[PBEsol] B2NP in I-42d, +0.5% biaxial strain in the (110) plane: effective mass of electrons = 0.34 m₀
[PBEsol] Cu2Ga in I4/mmm, tetragonal: DOS within ~0.2 eV of EF = 0.253 states/eV per atom, Fermi velocity averaged over the Fermi surface = 10.62 10⁵ m/s, second-order elastic constant C11 = 132.9 GPa, second-order elastic constant C12 = 139.7 GPa, second-order elastic constant C13 = 124.3 GPa, second-order elastic constant C33 = 197.8 GPa
[mBJ] B4 OZn, +2.25% uniaxial strain along [0001], other dimensions held: calculated lowest direct bandgap = 2.585 eV [observed: unstrained OZn (P63mc): band gap 3.4 eV]
[PBEsol] ordered Al0.5In0.5P in P-4m2, tetragonal: lattice thermal conductivity (κxx + κyy + κzz)/3 at 300 K = 33.37 W/m-K, phonon thermal conductivity perpendicular to the c-axis at 300 K = 36.79 W/m-K, c-axis lattice thermal conductivity at 300 K = 26.52 W/m-K, direction-averaged lattice contribution to the thermal conductivity at 300 K with every element isotopically pure = 33.45 W/m-K
[PBE] C2HfW in P-3m1, trigonal: calculated E_gap = 0.00 eV
[r2SCAN] AgCuSn in F-43m: incompressibility = 88 GPa
[PBEsol] N2SiTi3 in Amm2, orthorhombic: V/N = 13.3 A^3/atom
[PET-OMat-S (machine-learned potential)] ordered Sn0.25Si0.75 in P-4m2, tetragonal, +1.5% biaxial strain in the (001) plane: E_strain = 3.969 meV atom⁻¹, half-trace of the in-plane stress tensor (compression negative) = 1.780 GPa